hexagonal GaN, under biaxial strain of -1.2% in the (112̄0) plane; GFN1-xTB (tight binding); average volume per atom: 12.7 Å³ per atom; vs experiment: unstrained GaN (P63mc): volume = 11.52 Å³/atom (diffraction)
Pb2HfZrO6 [P4/mmm], at 4 GPa; MACE-MPA-0 (machine-learned potential); average volume per atom: 14.3 Å³ per atom